r2SCAN+D3(BJ)-ATM gives tetragonal Sr4SbBiO (I4mm) a calculated Eg of 1.3 eV.

SOGGA11 predicts that trigonal SrBeSbH (P3m1) ([0001] axis strained by +3%, remaining dimensions unchanged) has a calculated Eg of 1.4 eV.

LDA+SOC gives W3Al5 (Pmmm) (on the lattice of Nb3Al5) a calculated Eg of 0.0 eV.

HSE06 gives tetragonal KRb3Pt2H4 (P-4m2) ([100] axis strained uniaxially by -0.8%) a calculated Eg of 2.8 eV.

In experiments on unstrained BN (zincblende, F-43m), the band gap is 6.4 eV (300 K, indirect). MGGAC gives c-boron nitride ([001] axis strained by +2%, remaining dimensions unchanged) a calculated Eg of 5.2 eV.

Measurements on KNi2Se2 (I4/mmm) at ambient pressure find a band gap of 0 eV (a metal, no gap). mBEEF gives tetragonal KNi2Se2 (I4/mmm) (P = 12 GPa) a calculated Eg of 0.0 eV.

DD-RSH-CAM gives Sc3In3GaN7 (R3m) (remark: doubtful: the step to a band edge, which was taken from another method's bands, may not hold here) a calculated Eg of 1.9 eV.

HSE06 predicts that tetragonal Cs2Li4Br5Cl (I-42m) (+2.4% shear deformation between [100] and [001]) has a calculated Eg of 5.9 eV.